First-principles data

HSE06 predicts that tetragonal NiSn4 (I4/mmm, No. 139) (remark: without LO-TO splitting) has a highest zone-center phonon frequency of 169 cm-1.
optB88-vdW gives orthorhombic ordered W0.5Mo0.5Pt (Pmmm, No. 47) (remark: without LO-TO splitting) a highest zone-center phonon frequency of 190 cm-1.
LDA gives alpha-Ti (remark: without LO-TO splitting) a highest zone-center phonon frequency of 216 cm-1.
PET-OMat-S (machine-learned potential) predicts that cubic LaZnCu4 (F-43m, No. 216) (remark: without LO-TO splitting) has a highest zone-center phonon frequency of 247 cm-1.
PET-OMat-S (machine-learned potential) gives cubic ScNiCuZn (F-43m, No. 216) (remark: without LO-TO splitting) a highest zone-center phonon frequency of 256 cm-1.
r2SCAN predicts that AlZn2SbSO5 (P1) (remark: without LO-TO splitting) has a highest zone-center phonon frequency of 702 cm-1.
r2SCAN predicts that tetragonal Cs2MgH4 (I4/mmm, No. 139) (under uniaxial strain of +0.8% in the [100] direction) (remark: without LO-TO splitting) has a highest zone-center phonon frequency of 1053 cm-1.
PBEsol predicts that tetragonal BeHg2Zn2Se5 (I-4m2, No. 119) (+2.4% uniaxial deformation along [100], cell otherwise fixed) (remark: without LO-TO splitting) has a highest zone-center phonon frequency of 457 cm-1.
r2SCAN predicts that GaAl3N4 (P3m1) (at 10 GPa) (remark: without LO-TO splitting) has a highest zone-center phonon frequency of 874 cm-1.
Measurements on GeTe (R3m) at ambient pressure find a highest zone-centre phonon of 123 cm⁻¹ (Raman). PBEsol gives alpha-GeTe (R3m) (at 0.5 GPa) (remark: without LO-TO splitting) a highest zone-center phonon frequency of 118 cm-1.
r2SCAN gives orthorhombic LiSi2P3 (Imm2, No. 44) (remark: without LO-TO splitting) a highest zone-center phonon frequency of 526 cm-1.
PET-OMAD-S (machine-learned potential) gives orthorhombic ordered BaLaAs0.5P0.5 (Imma, No. 74) (remark: without LO-TO splitting) a highest zone-center phonon frequency of 195 cm-1.